Calculated properties

- cubic B6Ce (No. 221), [111] axis strained uniaxially by +1%: PBE atomic volume 10 Å^3/atom; vs expt.: unstrained B6Ce (Pm-3m): volume 10.11 Å³/atom (100 K, diffraction)
- fluorite-type F2Mg (No. 225): GW (G0W0 from PBE) calculated Eg 10.3 eV; vs expt.: F2Mg (P42/mnm): band gap 12.2 eV
- monoclinic As3GaIn3Sb (No. 6), (001) in-plane biaxial strain of -1.5%: WC atomic volume 28 Å^3/atom
- trigonal HfO8Si2Sn (No. 143), pressure: 4 GPa: optB88-vdW harmonic average of the effective mass of holes over crystal directions 2.598 m0